LaIrP (P63/mmc, hexagonal); SCAN (remark: doubtful: the average over energy may be far from the value at the Fermi level itself, and can even change the other way); density of electronic states g(E) within roughly 0.2 eV on either side of the Fermi level: 0.785 states/eV per atom
hafnium disulfide (Pnma, orthorhombic); TASK; calculated VBM–CBM gap: 1.26 eV; vs measured: HfS2 (P-3m1): band gap = 1.7 eV